Within DFT-r2SCAN, Sr8Sb3As (space group Amm2) is found to have an energy of formation of -1.05 eV per atom.
Within optB86b-vdW, CsCl-type TiCu is found to have a volume of 14.3 Å³ per atom. As measured, TiCu (P4/mmm) has a volume of 14.08 Å³/atom (diffraction).